DFT results

formula & space group & system & functional & remark & result & measured \\
\hline
ordered HgIn$_{0.5}$Al$_{0.5}$I$_2$ & P1 & - & HSE06 hybrid DFT & without LO-TO splitting & highest phonon wavenumber at q = 0 (without LO–TO splitting) 338 cm-1 & - \\
Bi$_2$PdPt$_2$ & R$\bar{3}$m & - & MS1 & - & average volume per atom 20.9 A^3/atom & - \\
ordered Cs$_2$MgPbAs$_{1.5}$P$_{0.5}$ & Fmm2 & - & HSE12s & - & calculated band gap 0.00 eV & - \\
Hg7SeTe6 & R3m & - & PET-OMAD-S (machine-learned potential) & - & elastic stiffness coefficient c$_{44}$ 9.29 GPa; Poisson's ratio (Voigt–Reuss–Hill average) 0.377; speed of sound (longitudinal, polycrystalline) 2.650 km/s; transverse wave speed c$_T$ in a polycrystalline solid 1.176 km/s; Θ$_D$ (elastic) 122.2 K & - \\
CuSn & P6/mmm & - & r2SCAN meta-GGA & - & average volume per atom 19.2 A^3/atom & CuSn (P63/mmc): volume = 19.33 Å³/atom (diffraction) \\
Pt$_5$Rh & C2/m & +3.6% uniaxial strain along [100] & HSEsol & - & calculated band gap 0.00 eV & - \\
MgZn4Se3Te2 & Cm & -2% biaxial strain in the (001) plane & PET-MAD-S 1.6 (machine-learned potential) & - & strain energy 5.665 meV atom⁻¹; ⟨σ$_∥$⟩ (tension positive) -1.741 GPa & - \\
ordered Ba$_{0.5}$Ca$_{0.5}$IrGe$_3$ & Amm2 & at 3 GPa & HSEsol+SOC & - & average volume per atom 19.2 A^3/atom & - \\
ordered NaSbS$_{0.5}$TeSe$_{0.5}$ & P1 & - & PET-OMAD-S (machine-learned potential) & - & bulk elastic modulus 21 GPa & - \\
ordered CsLi$_2$P$_{0.5}$Sb$_{0.5}$ & Pmm2 & - & DFT (PBEsol) & - & Θ$_D$ (elastic) 197.1 K; direction-averaged hole mass m$_h$ (harmonic mean) 0.384 m_0 & - \\
Br$_6$CaPb$_2$ & R$\bar{3}$m & - & HSE06 hybrid DFT & - & calculated band gap 3.52 eV & - \\
ScBi3As4O16 & P2 & - & HSE06 hybrid DFT & - & average volume per atom 12.5 A^3/atom & - \\
Ba2CaSeO6 & Fm-3m & - & HSE06 hybrid DFT & - & calculated band gap 4.48 eV & - \\
IrRh$_2$ & I4/mmm & - & PBEsol+SOC & - & electronic density of states near the Fermi level (within about 0.2 eV) 1.153 states/eV per atom & - \\
IrRbSe$_2$ & R$\bar{3}$m & - & PET-OMAD-S (machine-learned potential) & - & enthalpy of formation -0.63 eV atom⁻¹ & - \\
ordered AgIn$_{0.5}$Ga$_{0.5}$O$_2$ & P$\bar{3}$m1 & - & DFT-LDA & - & calculated band gap 0.35 eV & - \\
ordered Hf$_{0.5}$Zr$_{0.5}$MnFeP$_2$ & C222 & - & DFT (PBEsol) & - & enthalpy of formation -1.00 eV atom⁻¹ & - \\
ordered Cd$_{0.75}$Zn$_{0.25}$Se$_{0.625}$Te$_{0.375}$ & P3m1 & - & r2SCAN0 & - & calculated band gap 1.82 eV & - \\
GeLa$_2$MgO$_6$ & R$\bar{3}$ & +3% uniaxial strain along [11-20], other dimensions held & DFT-LDA & - & calculated lowest direct bandgap 4.405 eV & - \\
Sr2SbI & R-3m & - & DFT-LDA & - & enthalpy of formation -1.52 eV atom⁻¹ & - \\
rhombohedral BTO & R3m & +0.8% biaxial strain in the (11-20) plane & TPSS & - & average volume per atom 13.0 A^3/atom & unstrained BaTiO3 (R3m): volume = 12.83 Å³/atom (diffraction) \\
Co$_4$FeTi$_3$ & Im$\bar{3}$m & - & r2SCAN meta-GGA & without LO-TO splitting & highest phonon wavenumber at q = 0 (without LO–TO splitting) 315 cm-1 & - \\
Ca$_2$F$_6$Mg & I4/mmm & - & WC & - & lowest optical phonon frequency at Γ (imaginary shown as negative) -56.49 cm-1 & - \\
SrBiAsO6 & P312 & +1.2% biaxial strain in the (0001) plane & BLYP & - & average volume per atom 15.6 A^3/atom & - \\